Calculated properties

crystal & symmetry & system & functional & remark & result & measured \\
\hline
FrGaS$_2$ & C2/c & - & r²SCAN & - & min. optical phonon freq. at Γ (imag. as negative) 28.89 cm^-1; average ε$_∞$ 3.599; n$_{avg}$ (long-wavelength limit, mean over directions) 1.897 & - \\
ScCu$_2$Sn$_3$ & P6/mmm & on the lattice of ScCu2Al3 & HSE & without LO-TO splitting & ω$_{max}$(Γ) 402 cm^-1 & - \\
L12 AuAg$_3$ & - & - & GGA-PBEsol & doubtful & density of states N(E) averaged over approximately E$_F$ ± 0.2 eV 0.307 states/eV per atom; average electron speed at the Fermi level 10.70 10⁵ m/s & - \\
Mo$_2$VC & P6$_3$/mmc & - & PET-OMat-S (machine-learned potential) & - & ΔH$_f$ 0.0 eV per atom & - \\
BaAg$_2$Br$_8$ & I422 & - & optB88-vdW & - & single-crystal elastic constant C11 28.34 GPa; single-crystal elastic constant C12 20.00 GPa; single-crystal elastic constant C13 17.96 GPa; single-crystal elastic constant C33 25.58 GPa; single-crystal elastic constant C44 0.15 GPa & - \\
Ti$_2$MoGa & P4/mmm & - & MS2 & - & ΔH$_f$ -0.4 eV per atom & - \\
W$_2$Nb & Cmcm & -1.2% biaxial strain in the (100) plane & r²SCAN & - & unit cell dimension a 3.231 Å; b 13.48 Å; cell length c 4.480 Å; ρ 15.68 g/cc; average nearest-neighbor distance ⟨d$_{NN}$⟩ 2.727 Å; shortest bond length from Nb to its first coordination sphere 2.762 Å & - \\
ordered Ga$_{0.2}$Al$_{0.8}$N & I4/m & +1.5% uniaxial strain along [001], other dimensions held & G0W0+BSE & - & refractive index at 589 nm including excitonic effects 2.348 & - \\
Ti$_4$InGeN$_2$ & P-6m2 & - & r²SCAN+D3(BJ)-ATM & - & density of states N(E) averaged over approximately E$_F$ ± 0.2 eV 0.510 states/eV per atom & - \\
KInO$_2$ & P6$_3$/mmc & -1% biaxial strain in the (11-20) plane & DFT-LDA & without LO-TO splitting & ω$_{max}$(Γ) 523 cm^-1 & - \\
Cu2Ga2Se3S & C2 & - & evGW0@r²SCAN & - & calculated E$_g$^dir 1.110 eV & CuGaS0.5Se1.5 (alloy, I-42d): band gap = 1.87 eV (experimental value quoted from Samanta) \\
ScIn3O6 & R3 & - & r²SCAN+rVV10 & - & ΔH$_f$ -2.4 eV per atom & - \\
LaScNi$_4$In$_2$ & P-6m2 & - & GAM & - & density of states N(E) averaged over approximately E$_F$ ± 0.2 eV 0.839 states/eV per atom & - \\
TiV$_2$Rh$_9$ & P-3m1 & - & GGA-PBEsol & - & V/N 13 A^3/atom & - \\
Si & C2/m & +2% uniaxial strain along [100], other dimensions held & HSE & - & calculated E$_g$^dir 1.239 eV & unstrained Si (Fd-3m): smallest direct gap = 3.48 eV \\
HgYOSe & C2 & on the lattice of HgBiOSe & r²SCAN & doubtful & min. optical phonon freq. at Γ (imag. as negative) 14.54 cm^-1; average ε$_∞$ 6.653; n$_{avg}$ (long-wavelength limit, mean over directions) 2.579 & - \\
Ta2Hf3VC3 & P3m1 & - & r²SCAN+D3(BJ) & - & V/N 14 A^3/atom & - \\
ordered Cd$_{0.5}$Zn$_{0.5}$S & P3m1 & +2% biaxial strain in the (0001) plane & GGA-PBEsol & - & min. optical phonon freq. at Γ (imag. as negative) 53.46 cm^-1; average ε$_∞$ 6.219; n$_{avg}$ (long-wavelength limit, mean over directions) 2.494 & - \\
MgY$_2$SnN$_4$ & I-42m & - & WC & doubtful: it includes the strain energy of another functional's geometry & ΔH$_f$ -0.9 eV per atom & - \\
Hf$_2$W$_3$Pt & R-3m & - & r²SCAN & - & density of states N(E) averaged over approximately E$_F$ ± 0.2 eV 0.775 states/eV per atom & - \\
MnNiPtAl & F-43m & - & r²SCAN & - & min. optical phonon freq. at Γ (imag. as negative) 139.3 cm^-1 & - \\
LiLu$_2$O$_3$H & Immm & - & GGA-PBEsol & - & V/N 10 A^3/atom & - \\
Zn4SSeTe2 & P3m1 & - & SevenNet-l3i5 (machine-learned potential) & - & single-crystal elastic constant C44 17.13 GPa; Poisson's ratio (Voigt–Reuss–Hill average) 0.336; longitudinal sound velocity v$_l$ (polycrystalline) 3.831 km/s; polycrystalline transverse sound velocity 1.905 km/s; θ$_D$ from elastic constants 215.4 K & - \\
ThSi2-type YSi$_2$ & I4$_1$/amd & - & r²SCAN & - & min. optical phonon freq. at Γ (imag. as negative) 109.1 cm^-1 & - \\
CsOsF$_6$ & R-3 & -1.5% uniaxial strain along [1-100] & GGA-PBEsol & doubtful: two programs disagree under PBEsol & V/N 18 A^3/atom & - \\
Si5C3 & R3m & -2% uniaxial strain along [0001] & non-SCC DFTB (tight binding) & doubtful: it relaxed to a cell whose proportions differ from the given one's by over 8% & V/N 15 A^3/atom & - \\
BAl$_4$N$_2$As$_3$ & I-4m2 & - & GGA-PBEsol & - & density of states N(E) averaged over approximately E$_F$ ± 0.2 eV 0.231 states/eV per atom & - \\
Na$_2$TlSbSe$_4$ & I-42m & on the lattice of Na2TlPSe4 & GGA-PBEsol & without LO-TO splitting & ω$_{max}$(Γ) 254 cm^-1 & - \\
ZrPt$_7$ & Fm-3m & - & GFN1-xTB (tight binding) & without LO-TO splitting & ω$_{max}$(Γ) 150 cm^-1 & - \\
InNiF$_6$ & R-3 & - & HSE & doubtful: the run may have ended in a false, metastable or unconverged electronic or spin state & net magnetization 0.1 μB/atom & - \\
ordered Mg$_{0.2}$Zn$_{0.8}$O & I4/m & - & DFT-LDA & doubtful: it includes the strain energy of another functional's geometry & ΔH$_f$ -1.8 eV per atom & - \\
Hf$_2$CSb & P6$_3$/mmc & - & r²SCAN & - & phonon-induced electrical resistivity parallel to the basal plane at 300 K 20.17 μΩ-cm; c-axis ρ$_e$-ph at 300 K 32.65 μΩ-cm; λ$_{ep}$ 0.538; mean free path l$_e$ of conduction electrons at 300 K 5.974 nm & - \\